With PBEsol, we obtain for CoRuLaB2 (space group No. 119) an average volume per atom of 14.2 A^3/atom. With HSE06, we obtain for AlLu2CaO (space group No. 123) an average volume per atom of 20.4 A^3/atom. Calculations on W3Ru (space group Pm-3m) with AM05 yield an average volume per atom of 15.0 A^3/atom. With MS0, we obtain for In3Ti4 (space group No. 191) an average volume per atom of 19.0 A^3/atom. Calculations on GaAuTi (space group No. 216) with PBEsol yield an average volume per atom of 18.2 A^3/atom. With r2SCAN, we obtain for PbGeO4 (space group No. 119) an average volume per atom of 13.1 A^3/atom. Calculations on GaZnTi (space group No. 187) with optPBE-vdW yield an average volume per atom of 15.6 A^3/atom. With r2SCAN, we obtain for Ga7PAs6 (space group No. 160) an average volume per atom of 22.4 A^3/atom. With AM05, we obtain for ordered Sc0.5Al0.5N (space group No. 115) ((110) plane strained biaxially by -1%) an average volume per atom of 12.2 A^3/atom. With r2SCAN+rVV10, we obtain for NiIrW2 (space group No. 47) an average volume per atom of 14.0 A^3/atom. With rigid-ion Morse (force field), we obtain for SnSi3O8 (space group Pmmm) an average volume per atom of 9.2 A^3/atom. With MACE-MPA-0 (machine-learned potential), we obtain for NiWP (space group No. 189) an average volume per atom of 12.2 A^3/atom. Calculations on InAlTe2 (space group Cc) with LDA yield an average volume per atom of 28.6 A^3/atom. With PET-OMat-S (machine-learned potential), we obtain for CsCu4S3 (space group P4/mmm) an average volume per atom of 19.1 A^3/atom. With HSE06, we obtain for Al2TiInSb4 (space group No. 82) an average volume per atom of 31.5 A^3/atom. With SOGGA11, we obtain for Ga2Cr5Hf (space group No. 115) an average volume per atom of 14.1 A^3/atom. Calculations on wurtzite GaN with LDA yield an average volume per atom of 11.2 A^3/atom. When it is measured, the volume is 11.52 Å³/atom (diffraction). Calculations on ordered In0.5Ga0.5As0.75Sb0.25 (space group No. 156) ((0001) plane strained biaxially by -1%) with LDA yield an average volume per atom of 25.9 A^3/atom. With r2SCAN+rVV10, we obtain for Ag8SF6 (space group No. 148) ((10-10) plane strained biaxially by +1%) an average volume per atom of 15.6 A^3/atom. Calculations on PbLi2Se3 (space group No. 44) with LAK yield an average volume per atom of 27.4 A^3/atom. Calculations on ordered Rb0.25K0.5Na0.25Cl (space group No. 10) with rSCAN yield an average volume per atom of 30.0 A^3/atom. Calculations on CdCu2GeS2Te2 (space group No. 42) with r2SCAN yield an average volume per atom of 24.0 A^3/atom. With SevenNet-l3i5 (machine-learned potential), we obtain for Bi2CrAlO6 (space group R3) an average volume per atom of 11.9 A^3/atom. With r2SCAN, we obtain for ordered Hf1.5Zr0.5Pd (space group No. 99) an average volume per atom of 19.5 A^3/atom.